Calculated properties

Within DFT (LDA), Mg<sub>2</sub>AgF<sub>5</sub> in Cmcm, #63 is found to have a formation enthalpy of -2.93 eV atom⁻¹.

Within hybrid DFT (HSE06), Cu<sub>2</sub>SiSe<sub>3</sub> in Cc, #9 is found to have an atomic volume of 21.0 Å³/atom.

Al4Se4TeS in Pmm2 (-1.5% biaxial strain in the (100) plane) was studied in hybrid DFT (HSE06), where its theoretical minimum direct band gap equals 3.332 eV.

Within DFT (r2SCAN), Ta<sub>7</sub>Ni in I4/mmm, #139 (at 3 GPa) is found to have a cell length a of 4.542 Å, a c of 13.13 Å, a ρ of 16.25 g/cc, an avg. NN distance r<sub>NN</sub> of 2.782 Å, a shortest Ni–neighbor distance in the first coordination shell of 2.775 Å and a maximum distance from Ni to its first-shell neighbors of 2.775 Å.

Within HSE06@PBE, Li<sub>14</sub>P<sub>2</sub>N<sub>6</sub>O<sub>3</sub> in P-3, #147 (+1.2% biaxial strain in the (0001) plane) is found to have a theoretical minimum direct band gap of 5.312 eV.

Rb<sub>2</sub>Sc<sub>2</sub>Bi<sub>2</sub>S in I4/mmm, #139 was studied in DFT-PBEsol, where its average DOS within approximately ±0.2 eV of the Fermi level equals 0.254 states/eV per atom.

Within hybrid DFT (HSE06), SrMg2Hg2 in I4/mmm (+0.8% biaxial strain in the (100) plane) is found to have an atomic volume of 27.2 Å³/atom.

Within SevenNet-l3i5 (machine-learned potential), H-phase Ti<sub>2</sub>AlC (+4.5% biaxial strain in the (10-10) plane) is found to have an E<sub>strain</sub> of 41.17 meV per atom and an average in-plane stress (tensile positive) of 9.810 GPa.

Within DFT-PBEsol, Li2AgTaSeS3 in P1 is found to have a formation enthalpy of -0.69 eV atom⁻¹.

VMo2C2 in R-3m was studied in HISS, where its average DOS within approximately ±0.2 eV of the Fermi level equals 0.386 states/eV per atom.

ordered Hf<sub>0.5</sub>Zr<sub>0.5</sub>TiFeRu in P-4m2, #115 was studied in DFT-PBEsol, where its ρ equals 9.611 g/cc, its avg. NN distance r<sub>NN</sub> equals 2.670 Å, its cell length a equals 4.360 Å, its c equals 6.173 Å and its average nearest-neighbor distance at the 8-coordinate Fe site equals 2.671 Å.

Within hybrid DFT (HSE06), UCuP<sub>2</sub> in P4/nmm, #129 (remark: doubtful: it includes the strain energy of another functional's geometry) is found to have a formation enthalpy of -0.92 eV atom⁻¹.

Cu4Ag2Al9 in C2/m (+0.75% uniaxial strain along [010]) was studied in DFT (r2SCAN), where its maximum distance from Cu to its first-shell neighbors equals 2.947 Å and its mean lateral strain ε<sub>lat</sub> equals -0.254 %.

FrLiHgTe<sub>2</sub> in I-4m2, #119 was studied in DFT (r2SCAN), where its onset energy of strong light absorption (abs. coeff. 10/μm) equals 1.971 eV, its power reflection coefficient at 589 nm equals 29.05 %, its 589 nm refractive index equals 3.151, its 589 nm extinction coefficient equals 0.731, its 193 nm refractive index equals 1.413 and its 193 nm extinction coefficient equals 1.847.

NbVRu4Zn2 in P4/mmm (+0.5% uniaxial strain along [110]) was studied in DFT (r2SCAN), where its mean lateral strain ε<sub>lat</sub> equals -0.147 %.

Within DFT (r2SCAN), tetragonal scheelite BiVO<sub>4</sub> in I4<sub>1</sub>/a, #88 (-3% uniaxial strain along [001]) is found to have an atomic volume of 12.6 Å³/atom. In the lab, unstrained BiVO4 (Pbcn) shows a volume of 13.51 Å³/atom (diffraction).

Within r2SCAN+rVV10, Zr<sub>4</sub>MoGa in P4/mcc, #124 is found to have an average DOS within approximately ±0.4 eV of the Fermi level of 0.989 states/eV per atom.

Within DFT-PBEsol, Ge4Sn4S2Te5Se in P2/m (+3% biaxial strain in the (001) plane, other dimensions held) is found to have a theoretical E<sub>g</sub> of 0.00 eV.

2H-MoTe<sub>2</sub> was studied in rev-vdW-DF2, where its formation enthalpy equals -0.25 eV atom⁻¹. When MoTe2 (P21/m) is measured, the formation enthalpy is -84 kJ/mol (powder, 298.15 K, quoted from O'Hare and Hope).

Ni<sub>2</sub>AgCu<sub>5</sub> in Pmm2, #25 (-3% uniaxial strain along [100], other dimensions held) was studied in PET-OMat-S (machine-learned potential), where its E<sub>strain</sub> equals 8.463 meV per atom and its uniaxial tensile stress (negative in compression) equals -7.795 GPa.

Sr<sub>2</sub>NiTaO<sub>6</sub> in Fm-3m, #225 (no spin) was studied in MS-PBEl, where its theoretical E<sub>g</sub> equals 0.00 eV.

C8H9NS in P-1 was studied in DFT-PBEsol (remark: doubtful: it includes the strain energy of another functional's geometry), where its formation enthalpy equals -0.08 eV atom⁻¹.

Within DFT-PBEsol, V<sub>8</sub>Hg in I4/mmm, #139 is found to have an average DOS within approximately ±0.2 eV of the Fermi level of 1.186 states/eV per atom.

Within PET-OMat-S (machine-learned potential), RuNi<sub>3</sub>Cu<sub>2</sub> in P3m1, #156 is found to have a formation enthalpy of 0.10 eV atom⁻¹.